| formula | symmetry | case | functional | remark | result | experimental value |
|---|---|---|---|---|---|---|
| orthorhombic CrCo$_{2}$ | Cmcm, orthorhombic | (001)-plane biaxial strain: +1% | DFT (PBEsol) | - | calculated band gap E$_{g}$ 0.0 eV | - |
| tetragonal Fe$_{3}$B (triiron boride) | I$\bar{4}$2m, tetragonal | - | SOGGA | - | DOS within ~0.4 eV of E$_{F}$ 0.899 states/eV per atom; spin polarization around the Fermi energy 1.06 %; maximum spin magnetic moment on a single atom 1.849 μB | - |
| monoclinic Co$_{3}$Ag$_{2}$Cu$_{2}$ | C2/m, monoclinic | - | PBEsol+DMFT | - | largest lasting magnetic moment of any d shell in the paramagnetic regime 0.928 μB; highest instantaneous on-site magnetic moment of the d electrons 1.634 μB; quasiparticle mass renormalization 2.534 | - |
| Pb4CdS3Se2 | R3m | +1.5% biaxial strain in the (11-20) plane, other dimensions held | HSE06 hybrid DFT | - | nearest-neighbor distance averaged over all atoms 2.887 Å; shortest Cd nearest-neighbour distance 2.782 Å; longest Cd bond length in the first coordination shell 3.213 Å | - |
| monoclinic Y$_{6}$As$_{2}$P$_{3}$Te | C2/m, monoclinic | in the La$_{6}$As$_{2}$P$_{3}$Te lattice | DFT (PBEsol) | - | DOS within ~0.4 eV of E$_{F}$ 0.240 states/eV per atom; Hill shear modulus 35.13 GPa; E$_{VRH}$ 79.53 GPa; ν$_{VRH}$ 0.132; polycrystalline longitudinal elastic wave velocity v$_{l}$ 4.324 km/s; polycrystalline transverse sound velocity 2.815 km/s | - |
| tetragonal Gd$_{2}$CuO$_{4}$ (gadolinium cuprate) | I4/mmm, tetragonal | uniaxial strain ∥ [100]: -2.4%, transverse dimensions constant | MACE-MPA-0 (machine-learned potential) | - | strain-induced change in total energy 6.863 meV atom⁻¹; uniaxial tensile stress (negative in compression) -7.274 GPa | - |
| monoclinic C$_{6}$H$_{12}$N$_{2}$Te$_{4}$Sn | C2/c, monoclinic | - | optB88-vdW | doubtful: it includes the strain energy of another functional's geometry | E$_{f}$ 0.0 eV/atom | - |
| monoclinic HgAlInS$_{2}$Te$_{2}$ | C2, monoclinic | - | DFT-LDA | - | calculated minimum direct band gap 0.673 eV | - |
| Mg4SSe2Te | I-42m | - | SCAN+rVV10 | - | calculated minimum direct band gap 3.045 eV | - |
| Sc2CoIn8 | P4/mmm | - | DFT (PBEsol) | - | elastic stiffness c33 124.3 GPa; elastic stiffness c44 27.17 GPa; ν$_{VRH}$ 0.308; polycrystalline longitudinal elastic wave velocity v$_{l}$ 3.923 km/s; polycrystalline transverse sound velocity 2.068 km/s; θ$_{D}$ from elastic constants 249.3 K | - |
| NiAs-type MoN | P63/mmc | at 1.5 GPa | HSE06 hybrid DFT | - | atomic volume 10 Å^3/atom | MoN (P63mc) at ambient pressure: volume = 10.01 Å³/atom (diffraction) |
| orthorhombic IrCo$_{2}$RuSi$_{4}$ | Pmmm, orthorhombic | - | r2SCAN meta-GGA | - | DOS within ~0.2 eV of E$_{F}$ 0.370 states/eV per atom | - |
| Ba4TiRu3O12 | R-3m | - | MACE-MPA-0 (machine-learned potential) | - | bulk modulus K 107 GPa | - |
| PbSnS2 | Amm2 | on the lattice of PbSnSe2 | HSE06 hybrid DFT | - | calculated band gap E$_{g}$ 1.5 eV | unstrained PbSnS2 (Pnma): optical gap = 1.05 eV |
| In2Al5Sb6As | R3m | -4.5% biaxial strain in the (0001) plane | r2SCAN meta-GGA | - | atomic volume 28 Å^3/atom | - |
| Zn6NPBi2 | Fm-3m | - | DFT (PBEsol) | doubtful | DOS within ~0.2 eV of E$_{F}$ 0.463 states/eV per atom | - |
| monoclinic Lu$_{2}$ScAlO$_{6}$ | C2/m, monoclinic | -1.5% strain applied along the [010] axis | HSE06 hybrid DFT | - | calculated band gap E$_{g}$ 5.5 eV | - |
| Pb3Sn3S4Se2 | P3m1 | -2% uniaxial strain along [11-20] | HSE06 hybrid DFT | doubtful: the cells may differ in a second way, such as a distortion that only some of them made, so their differences needn't come from the stated change | calculated band gap E$_{g}$ 0.3 eV | - |
| rhombohedral Tl$_{6}$WO$_{12}$ | R$\bar{3}$, rhombohedral | - | evGW0@PBEsol | - | calculated minimum direct band gap 0.893 eV | - |
| tetragonal Rb$_{5}$AgO$_{2}$Se | P4/mmm, tetragonal | - | DFT (PBEsol) | - | calculated minimum direct band gap 1.341 eV | - |
| orthorhombic AgTlMnTe$_{2}$ | F222, orthorhombic | - | HSE06 hybrid DFT | - | calculated band gap E$_{g}$ 1.2 eV | - |
| Co5PtCu | I4mm | - | EAM (force field) | without LO-TO splitting | top zone-centre optical mode 301 1/cm | - |
| RbKS | Pnma | - | SCAN | - | hole effective mass m$_{h}$* harmonically averaged over directions 1.807 m_e | - |
| tetragonal CoNi$_{2}$Si$_{2}$ | I4/mmm, tetragonal | - | DFT-LDA | doubtful: it includes the strain energy of another functional's geometry | E$_{f}$ -0.2 eV/atom | - |
| monoclinic Ba$_{2}$AlSiP | P2$_{1}$/m, monoclinic | - | DFT (PBEsol) | - | lowest optical phonon frequency at Γ (imaginary shown as negative) 49.79 1/cm | - |
| C13P2 | R-3m | - | r2SCAN meta-GGA | - | atomic volume 7 Å^3/atom | - |
| tetragonal Ti$_{2}$IrPtNi$_{2}$Zn$_{2}$ | P$\bar{4}$m2, tetragonal | - | BLYP | doubtful: it includes the strain energy of another functional's geometry | E$_{f}$ -0.5 eV/atom | - |
| triclinic C$_{5}$H$_{6}$N$_{2}$O$_{4}$ | P$\bar{1}$, triclinic | at 6 gigapascals | rVV10 | - | atomic volume 8 Å^3/atom | C5H6N2O4 (P-1) at ambient pressure: volume = 9.88 Å³/atom (293 K, diffraction) |
| rhombohedral Ca$_{2}$AuO$_{2}$Cl | R$\bar{3}$m, rhombohedral | (0001)-plane biaxial strain: +1% | MS0 | - | strain-induced change in total energy 1.334 meV atom⁻¹; mean biaxial stress (tension positive) 1.228 GPa | - |
| rhombohedral LaCrS$_{3}$ | R$\bar{3}$, rhombohedral | - | r2SCAN meta-GGA | - | ρ$_{calc}$ 4.700 g/cm3; nearest-neighbor distance averaged over all atoms 2.488 Å; lattice parameter a 6.785 Å; lattice parameter c 15.26 Å; mean distance between the sulfur site and the 2 closest atoms 2.402 Å | LaCrS3 (triclinic): density = 4.24 g/cm³ (single crystal, X-ray density) |
| rhombohedral PbTl$_{2}$Se$_{2}$O$_{8}$ | R$\bar{3}$m, rhombohedral | - | r2SCAN meta-GGA | - | elastic stiffness c33 52.71 GPa; elastic stiffness c44 13.03 GPa; ν$_{VRH}$ 0.362; polycrystalline longitudinal elastic wave velocity v$_{l}$ 2.739 km/s; polycrystalline transverse sound velocity 1.275 km/s; θ$_{D}$ from elastic constants 167.9 K | - |
| orthorhombic RuRhCo$_{6}$ | Pmm2, orthorhombic | - | BEEF-vdW | doubtful: it includes the strain energy of another functional's geometry | E$_{f}$ 0.1 eV/atom | - |